{"formula": "ZnSb2Br2", "sg": "R-3m", "xc": "rev-vdW-DF2", "volume per atom [Å³/atom]": 30}
{"formula": "alpha-RbN3", "xc": "r²SCAN+rVV10", "magnetic moment per atom [μB/atom]": 0.0}
{"formula": "BaSrHfZrO6", "sg": "F-43m", "xc": "HSE06 hybrid DFT", "E_f [eV/atom]": -3.4}
{"formula": "LiCuIn2S4", "sg": "I-4", "xc": "r2SCAN meta-GGA", "volume per atom [Å³/atom]": 22}
{"formula": "CaTe3", "sg": "P4/mmm", "xc": "r²SCAN+rVV10", "E_f [eV/atom]": -0.9}
{"formula": "RbC2O2", "sg": "C2/m", "xc": "r2SCAN meta-GGA", "density [g cm⁻³]": 2.87, "cohesive energy E_c [eV/atom]": 5.44}
{"formula": "Ag7Sn", "sg": "P-6m2", "xc": "r2SCAN meta-GGA", "elastic shear modulus [GPa]": 27, "elastic modulus (E) [GPa]": 75}
{"formula": "Na5Li4Ca3O4", "sg": "P-3m1", "xc": "r2SCAN meta-GGA", "volume per atom [Å³/atom]": 19}
{"formula": "NaBeP", "sg": "P4/nmm", "xc": "r²SCAN+rVV10", "volume per atom [Å³/atom]": 16}
{"formula": "ZrSeS2", "sg": "P21/m", "case": "carriers: electrons", "xc": "a calculation of masses (PBEsol's bands fitted to HSE06's, without spin-orbit coupling)", "min[E_CB2(k) − E_CB1(k)] for k near the CBM (HSE06) [eV]": 0.28}
{"formula": "Na2Cd3O4", "sg": "Cm", "xc": "HSE06 hybrid DFT", "magnetic moment per atom [μB/atom]": 0.0}
{"formula": "RhAgH2", "sg": "R-3m", "xc": "r2SCAN meta-GGA", "bulk resistivity at room temperature [μΩ cm]": 8}
{"formula": "BaYIr4", "sg": "F-43m", "xc": "r2SCAN meta-GGA", "remark": "the magnetic order is undecided", "unsigned degree of spin polarisation at E_F [%]": 20, "magnetic energy difference ΔE = E_other − E_FM (lowest-energy other order) [meV per magnetic atom]": 0.0}
{"formula": "CsICl2", "sg": "R-3m", "xc": "HSE06+D3", "magnetic moment per atom [μB/atom]": 0.0}
{"formula": "AgGaGeSe4", "sg": "I-4", "xc": "G0W0 from r²SCAN", "minimum over k of E_c(k) − E_v(k) in r2SCAN-based G0W0 [eV]": 2.50, "difference between the direct and fundamental band gaps (G0W0 from r2SCAN) [eV]": 0.03, "experimental value": "Ag0.5Ga0.5Ge0.5Se2 (alloy, I-42d): band gap = 1.86 eV"}
{"formula": "LiReO4", "sg": "P2/c", "xc": "r2SCAN meta-GGA", "conduction-band density of states effective mass [m_e]": 2.72, "smallest principal value of the conduction-band effective mass tensor [m_e]": 1.30, "largest principal value of the conduction-band effective mass tensor [m_e]": 14.56, "energy of the next band above the CBM at the same k-point, relative to the CBM [eV]": 0.28, "hole density-of-states effective mass [m_e]": 7.14, "hole effective mass in the lightest direction [m_e]": 2.02}
{"formula": "LiRhSeS", "sg": "P3m1", "xc": "r²SCANh", "magnetic moment per atom [μB/atom]": 0.0}
{"formula": "Li2Al5H", "sg": "R-3m", "xc": "r2SCAN meta-GGA", "ρ(300 K) for 8 nm × 8 nm wire from r2SCAN [μΩ cm]": 12.7}
{"formula": "Na(H2S)(SeH)", "sg": "C2/m", "xc": "r²SCAN+rVV10", "magnetic moment per atom [μB/atom]": 0.0}
{"formula": "SbOBr", "sg": "P4/nmm", "xc": "r2SCAN meta-GGA", "E_f [eV/atom]": -1.1}
{"formula": "AcAsTe", "sg": "P21/m", "xc": "r²SCAN+D4", "nuclear quadrupole resonance frequency of arsenic-75 [MHz]": 132.4}
{"formula": "ScMoC2", "sg": "P63/mmc", "xc": "r2SCAN meta-GGA", "calculated energy gap [eV]": 0.0}
{"formula": "Na2TlLuO4", "sg": "P2/c", "xc": "r2SCAN meta-GGA", "volume per atom [Å³/atom]": 13}
{"formula": "rhombohedral KIO3", "sg": "R3m", "xc": "r²SCAN+rVV10", "density [g cm⁻³]": 4.13, "decomposition energy (negative if stable) [meV per atom]": 9, "cohesive energy E_c [eV/atom]": 3.23, "experimental value": "KIO3 (P1): density = 3930 kg/m³ (305 K)"}
{"formula": "LiBiSe2", "sg": "R-3m", "xc": "r²SCAN+rVV10", "volume per atom [Å³/atom]": 24}
{"formula": "LaGaSiO", "sg": "P4/nmm", "xc": "r2SCAN meta-GGA", "magnetic moment per atom [μB/atom]": 0.0}
{"formula": "Li2FeNiH6", "sg": "Fm-3m", "xc": "r2SCAN meta-GGA", "maximum phonon frequency ω_max at the Gamma point (no NAC) [cm⁻¹]": 1886, "lowest optic-mode frequency ω_opt,min [cm⁻¹]": 215, "frequency ω for in-phase motion of hydrogen and its periodic copies [cm⁻¹]": 1143}
{"formula": "La2In2Te", "sg": "P63/mmc", "xc": "a learned potential, which relaxed it where DFT didn't", "volume from machine-learning force field relaxation without DFT refinement [Å³/atom]": 31.26, "formation energy ΔE_f predicted by a machine-learned interatomic potential (MLIP) for its own relaxed structure [eV/atom]": -1.084, "ML-potential energy above competing phases at the potential's own optimised structure [meV per atom]": 7}
{"formula": "K2MgHg7", "sg": "P4/mbm", "xc": "r2SCAN meta-GGA", "volume per atom [Å³/atom]": 28}
{"formula": "ScGa2Al3", "sg": "P4/mmm", "xc": "r2SCAN meta-GGA", "density [g cm⁻³]": 4.40, "decomposition energy (negative if stable) [meV per atom]": 25, "cohesive energy E_c [eV/atom]": 3.73, "total DOS at the Fermi energy [per eV per atom]": 0.45}
{"formula": "ZrGa3", "sg": "I4/mmm", "xc": "GGA-PBEsol", "ρ(300 K) for 8 nm × 8 nm wire [μΩ cm]": 29.6}
{"formula": "Ba2Zn2As2O", "sg": "P-4m2", "xc": "r2SCAN meta-GGA", "volume per atom [Å³/atom]": 24}